According to PBE+D3(BJ), a sheet of Sn2PtSSe5 (Cm) (1 layer) (remark: doubtful) has an electron band mass of 0.65 m0. According to PBE+D3(BJ), a two-dimensional crystal of rhombohedral Hg$_2$PI (R3m, #160) (2-layer-thick film) (remark: doubtful) has a near-Fermi-level density of states (DOS, window half-width ≈ 0.2 eV) of 0.052 states/eV per atom. At the r²SCAN level, the (100) monoclinic YSc$_5$N$_6$ surface (C2/m, #12) (13.8 Å thick film) shows an electron affinity (EA) of 3.58 eV. According to LDA, BiSb3S3Te3 (Cm) has a hole conductivity effective mass (directional harmonic mean) of 0.287 m0. According to PBE, the (001) surface of FeCo2Se4 (C2/m) (5.4 Å film) has a WF of 5.06 eV. At the PBE level, Zr substituting for W in WMoN2 (P63/mmc) (1 in 8) shows an energy of substitution of -2.69 eV. According to PBEsol, a neutral Pb monovacancy (V$_{\mathrm{Pb}}$) in α-plumbic oxide (periodic cell with 24 atoms) has an average outward relaxation of the first-neighbor shell around the defect of 0.089 Å and a maximum displacement of a host atom from its unrelaxed position of 0.407 Å. At the PBE level, a neutral Si antisite on the Pd site (Si$_{\mathrm{Pd}}$) in tetragonal GdRuPdSi$_2$ (I-4m2, #119) (periodic cell with 25 atoms) shows an average outward relaxation of the first-neighbor shell around the defect of 0.029 Å and a maximum displacement of a host atom from its unrelaxed position of 0.055 Å. At the MACE-MPA-0 (machine-learned potential) level, P on the O site (P$_{\mathrm{O}}$) in rutile germanium(IV) oxide (P4$_2$/mnm, #136) (1 out of 16) shows an energy of substitution of 7.21 eV. According to PBE, the (110) L10 NiCu surface (14.2 Å thick film) has an E$_{surf}$ of 1.86 J/m^2. At the MACE-MPA-0 (machine-learned potential) level, the (010) surface of TiGeSi (Imm2) (5.2 Å film) (remark: doubtful) shows an E$_{surf}$ of 1.34 J/m^2. At the rSCAN level, vanadium on the Ti site in trigonal TiSiC$_2$ (P3m1, #156) (1 out of 9) (remark: doubtful: it includes the strain energy of another functional's geometry) shows an energy of substitution of 1.05 eV. At the MACE-MPA-0 (machine-learned potential) level, the (100) tetragonal Si$_5$C surface (I-4m2, #119) (hydrogen-terminated film, 5.4 Å thick) shows a surface energy referenced to the bulk and molecular H$_2$ of -0.310 J/m^2. According to PBE, monoclinic ordered In$_{0.2}$Al$_{0.8}$P$_{0.5}$As$_{0.5}$ (Cm, #8) has an E$_{form}$ of -0.48 eV atom⁻¹. According to PBE+D3(BJ), Ta on the W site (Ta$_{\mathrm{W}}$) (next to 3 S and 3 Se) in trigonal ordered W$_{0.5}$Mo$_{0.5}$S$_{0.5}$Se$_{1.5}$ (P3m1, #156) (1 out of 6) (remark: doubtful) has a net spin magnetisation per cell of 0.200 μ_B and a largest on-site spin moment of 0.036 μ_B. According to r²SCAN+D3(BJ)-ATM, the (100) surface of InGa2As3 (Imm2) (10.2 Å film) has an E$_{surf}$ of 0.75 J/m^2. At the PBEsol level, orthorhombic In$_2$VPO$_8$ (Amm2, #38) shows a transverse wave speed c$_T$ in a polycrystalline solid of 3.109 km s⁻¹ and a Debye temperature derived from elastic moduli of 439.4 K. According to PBEsol, rhombohedral AlIn$_3$Sb$_3$N (R3m, #160) has an E$_{form}$ of 0.04 eV atom⁻¹. At the PBE level, the (100) surface of LaBiAl2O6 (I-42m) (10.7 Å film) shows an electron affinity (EA) of 3.47 eV. According to r²SCAN, Mg on the Ga site (Mg$_{\mathrm{Ga}}$) (site 1 of 2) in orthorhombic Ga$_2$AlSb$_3$ (C222$_1$, #20) (12.5% Mg doping) has a calculated widest DOS gap near the Fermi level E$_F$ of 0.714 eV and a calculated energy gap between occupied and unoccupied states of 0.000 eV. According to PBEsol, the (11-20) trigonal Ga$_3$P$_2$As surface (P3m1, #156) (5.9 Å thick film) has a calculated lowest direct band-gap energy E$_{dir}$ of 0.641 eV. According to rVV10, orthorhombic MoSeTe (Pmn2$_1$, #31) has a lowest Γ-point phonon frequency excluding acoustic modes (imaginary reported as negative) of 15.83 cm^-1. At the MACE-MPA-0 (machine-learned potential) level, the (11-20) rhombohedral AuAg$_3$ surface (R-3m, #166) (5.8 Å thick film) shows an E$_{surf}$ of 0.83 J/m^2. According to BLYP, the (010) surface of monoclinic KO3Cl (P21/m) (8.4 Å film) has a calculated energy gap of 5.29 eV. As measured, bulk KO3Cl (P21/m) has a band gap of 8.0 eV (reflection and photoemission yield spectra).